SrC2-II (C2/c), -3% uniaxial strain along [001], other dimensions held
functional: PBE
me*: 0.51 m_e

HfZrSi2O8 (C2/m)
functional: PBEsol
remark: doubtful
me*: 1.18 m_e

strontium titanium trioxide (Pm3̄m), lattice fixed to that of SrHfO₃
functional: PBE
remark: doubtful
me*: 0.68 m_e
measured: SrTiO3 (Pm-3m): electron mass = 1.5 mₑ (a cyclotron mass, at a low temperature, by quantum oscillations, on electron-doped single crystals)

LaHfNO2 (Pmma), on the lattice of LaTiNO2
functional: mBJ
me*: 1.32 m_e

ZnGeO₂ (Cmc2₁)
functional: rev-vdW-DF2
me*: 0.35 m_e

Sc₂InAlN₄ (C2/m)
functional: PBEsol
remark: doubtful
me*: 0.60 m_e

Pb₃ZrTi₂O₉ (Cmmm), at p = 2 GPa
functional: PBEsol
me*: 0.68 m_e

In₄Se₃S (P3m1)
functional: PBE
me*: 0.09 m_e

Ba₂SrTi₃O₉ (Cmmm), uniaxially strained by +2.4% along [100]
functional: r2SCAN
me*: 0.63 m_e

SiGeO4 (P1), at 4 GPa
functional: SCAN
me*: 0.54 m_e

H2GeMoO6 (R-3)
functional: PBE
me*: 1.38 m_e

Lu₃GaO₆ (R3)
functional: r2SCAN
me*: 0.39 m_e

Ge₄P₂BrCl, sheet
functional: PBEsol
me*: 0.50 m_e

zinc-blende GaAs (F-43m)
functional: PW91
me*: 0.03 m_e
measured: electron mass = 0.068 m_e (zincblende, 300 K)

cubic HfO2 (Fm-3m)
functional: PBE
me*: 0.83 m_e

AgTlTeO3 (Iba2), +1.12% shear strain between [100] and [010]
functional: r2SCAN
me*: 0.57 m_e